Crystal & Symmetry & System & Functional & Mean atomic volume [Å³ per atom] & lab value \\
\hline
SnGe2O6 & C2, no. 5 & biaxial ε_∥ = +1.2%, (001) plane & GGA-PBE & 15.9 & - \\
InGaO3 & R3c, no. 161 & biaxial ε_∥ = -1%, (10-10) plane & GGA-PBEsol & 10.9 & unstrained InGaO3 (P63/mmc): volume 11.42 Å³/atom (diffraction) \\
Hf2WTi2C5 & R3m, no. 160 & uniaxial strain ∥ [1-100]: +0.75% & GGA-PBEsol & 10.9 & - \\
BiScO3 & R3m & - & GGA-PBE & 15.1 & BiScO3 (C2): volume 13.73 Å³/atom (diffraction) \\
Sn3Ge2 & P4/mbm & -0.5% uniaxial strain along [110] & SevenNet-l3i5 (machine-learned potential) & 24.6 & - \\
LaScAl2O6 & Imm2, no. 44 & - & GGA-PBE & 10.5 & - \\
Tl2Cr2As2O7 & P1 & - & PBE+U & 20.5 & - \\
ZrTiGe2S8 & Immm & - & MACE-MPA-0 (machine-learned potential) & 20.6 & - \\
hexagonal close-packed Pd & - & - & GFN1-xTB (tight binding) & 15.9 & Pd (Fm-3m): volume 14.71 Å³/atom (diffraction) \\
HfRuN2 & P-3m1 & - & SevenNet-0 (machine-learned potential) & 11.9 & - \\
Ge2SiN4 & R3m & - & PET-OMAD-S (machine-learned potential) & 9.4 & - \\
Li2MgSn & P6_3/mmc, no. 194 & - & GGA-PBEsol & 21.3 & - \\